DFT-PBEsol gives In₆P₃AsSb₂ (space group #156) (uniaxial strain ∥ [1-100]: -1%) a volume per atom of 28.7 Å³ per atom. HSE06+BSE gives YBaF₅ (space group #123) (-0.75% (001) biaxial strain) a lowest direct exciton binding energy of 1.203 eV and a refractive index at 589 nm including excitonic effects of 1.685. evGW0@r2SCAN gives SiSe₂ (space group #20) a computed band gap of 3.37 eV. When SiSe2 (phase not stated) is measured, the band gap is 2.4 eV. r2SCAN+SOC gives In₂Mg₆N (space group #225) a density of states within about 0.2 eV of the Fermi energy of 0.424 states/eV per atom. DFT-HSE06 predicts that NiW (space group #63) has an E_f of 0.17 eV atom⁻¹. PET-OMat-S (machine-learned potential) predicts that Co₆TiZr₂Sc₃ (space group #65) has a polycrystalline transverse sound velocity of 2.851 km/s and a Debye temperature derived from elastic moduli of 382.0 K. vdW-DF-C09 gives RuIr₃ (space group #123) a density of states within about 0.2 eV of the Fermi energy of 0.906 states/eV per atom and an average band velocity magnitude at E_F of 6.396 10⁵ m/s. Tersoff (force field) gives Ge3Si5 (space group R3m) (+1.6% uniaxial strain along [0001]) (remark: without LO-TO splitting) an ω_max(Γ) of 508 1/cm. DFT-r2SCAN predicts that FeS (space group #194) has a lattice constant a of 3.334 Å, a lattice parameter c of 5.082 Å, a mass per unit volume of 5.967 g cm⁻³, a ⟨d_NN⟩ of 2.306 Å and an average bond length from Fe to its 6 closest atoms of 2.306 Å. Measurements on FeS (phase not stated) find a density of 4.8 g/cm³ (298 K). MEAM (force field) predicts that Ni₁₀CoMn (space group #12) has a volume per atom of 11.1 Å³ per atom. DFT (LDA) predicts that NaTe (space group #194) has a density of states within about 0.4 eV of the Fermi energy of 0.401 states/eV per atom. revTPSS gives Fe₃Mn (space group #221) a computed band gap of 0.00 eV. WC predicts that Zr₃Nb (space group #25) (lattice parameters set to HfZr₃ values) has a density of states within about 0.2 eV of the Fermi energy of 1.554 states/eV per atom and an average band velocity magnitude at E_F of 3.177 10⁵ m/s. GAM gives Pb₃MgO₄ (space group #215) an electron band mass of 0.78 m0. DFT-r2SCAN gives MgYPd4 (space group F-43m) a density of states within about 0.2 eV of the Fermi energy of 0.402 states/eV per atom, a G_H of 46.89 GPa, an E_Hill of 125.6 GPa, a second-order elastic constant C11 of 180.4 GPa, a second-order elastic constant C12 of 105.6 GPa and a second-order elastic constant C44 of 54.55 GPa. DFT-PBEsol predicts that BC8 Si has a volume per atom of 18.0 Å³ per atom. In the lab, it shows a volume of 18.26 Å³/atom (diffraction). DFT-PBEsol gives Rh₂Zr₂AsP (space group #115) (remark: without LO-TO splitting) an ω_max(Γ) of 282 1/cm. HSE06@PBE gives antiperovskite Ca₃NSb (4.5 GPa) a computed smallest valence-to-conduction band gap at the same k-point of 1.213 eV. DFT-r2SCAN predicts that PtCaTe (space group #109) (remark: doubtful: two programs disagree under PBEsol) has a lattice parameter c of 16.12 Å. DFT-PBEsol predicts that TaNi2 (space group P6/mmm) has a computed band gap of 0.00 eV. LDA (VWN) predicts that AlB₂N₃ (space group #156) (10 GPa) has a computed band gap of 2.97 eV. PET-MAD-S 1.6 (machine-learned potential) gives ZnTlF₃ (space group #221) a volume per atom of 14.0 Å³ per atom. AM05 gives GaAl₄As₅ (space group #44) (remark: doubtful) an electron band mass of 0.32 m0. HSEsol gives Zn₂Cd₂Se₃Te (space group #8) a computed smallest valence-to-conduction band gap at the same k-point of 1.649 eV and a hole effective mass (harmonic mean over directions) of 0.260 m0.